Calculated properties

## AlSb
MACE-MPA-0 (a learned potential that was trained on PBE), at its own relaxed structure and not DFT's results
enthalpy of formation: -0.17 eV atom⁻¹
observed: formation enthalpy -12.44 kcal/mol (sphalerite, 298 K, extrapolated from 800 K with constant ΔCp, solid-electrolyte emf)

## D022 TaPd$_3$
r2SCAN0 results
enthalpy of formation: -0.60 eV atom⁻¹
observed: formation enthalpy -0.3742 eV/atom (direct synthesis calorimetry at 1473 K)

## Hf$_2$Au (No. 139)
vdW-DF3-opt2 results
enthalpy of formation: -0.46 eV atom⁻¹

## MgCu$_2$ Laves phase
DFT-LDA results
enthalpy of formation: -0.14 eV atom⁻¹
observed: formation enthalpy -33.55 kJ/mol (298 K)

## chalcopyrite AgAlS2 (I-42d)
r2SCAN-L results
enthalpy of formation: -0.89 eV atom⁻¹

## BaHgSe$_2$ (No. 26)
DFT-LDA results
enthalpy of formation: -1.18 eV atom⁻¹

## TmFeO$_3$ (No. 62)
PBE+U results
enthalpy of formation: -2.81 eV atom⁻¹

## AuTeI (No. 14)
BEEF-vdW results
enthalpy of formation: -0.12 eV atom⁻¹

## Fe$_2$As (No. 129)
rVV10 results
enthalpy of formation: 0.03 eV atom⁻¹

## LaCu2 (P6/mmm)
BEEF-vdW, with its ensemble's spread results
enthalpy of formation: -0.26 eV atom⁻¹

## ilmenite NaBiO$_3$ (No. 148)
revTPSS results
enthalpy of formation: -1.19 eV atom⁻¹

## MnSn$_2$ (No. 140)
vdW-DF-cx results
enthalpy of formation: -0.02 eV atom⁻¹
observed: formation enthalpy -27.4 kJ/mol (tetragonal, 298 K)

## Bi$_2$MoO$_6$ (No. 14)
revPBE results
remark: it relaxed far from the starting structure
enthalpy of formation: -1.51 eV atom⁻¹

## In$_2$BP$_3$O$_{12}$ (No. 176)
BLYP results
enthalpy of formation: -2.10 eV atom⁻¹

## CaC2-type LuC$_2$ (No. 139)
rVV10 results
enthalpy of formation: -0.20 eV atom⁻¹
observed: formation enthalpy -117 kJ/mol, or -0.404 eV/atom (298 K)

## β-pyrochlore RbOs$_2$O$_6$
rev-vdW-DF2 results
enthalpy of formation: -1.34 eV atom⁻¹

## BaCu$_2$GeS$_4$ (No. 152)
HSE results
enthalpy of formation: -0.98 eV atom⁻¹

## Sm2O3 (C2/m)
B3LYP results
enthalpy of formation: -3.71 eV atom⁻¹
observed: formation enthalpy -433.9 kcal/mol (monoclinic, 298.15 K)

## paramelaconite (Cu$_4$O$_3$)
BLYP results
enthalpy of formation: -0.64 eV atom⁻¹

## Sr$_2$CuO$_2$Cl$_2$ (No. 139)
r²SCAN results
enthalpy of formation: -2.38 eV atom⁻¹

## GaP
HSEsol results
enthalpy of formation: -0.51 eV atom⁻¹
observed: formation enthalpy -102 kJ/mol (cubic)

## filled skutterudite CeOs$_4$P$_{12}$
B3LYP results
enthalpy of formation: -0.63 eV atom⁻¹

## Re$_2$O$_7$ (No. 19)
GGA-PBE results
remark: it relaxed far from the starting structure
enthalpy of formation: -1.57 eV atom⁻¹
observed: formation enthalpy -1.4281 eV/atom (298 K)

## V$_2$AlC MAX phase (No. 194)
r2SCAN+rVV10 results
enthalpy of formation: -0.60 eV atom⁻¹
observed: formation enthalpy -188.3 kJ/mol, or -0.4879 eV/atom (298 K, from measured equilibrium temperature)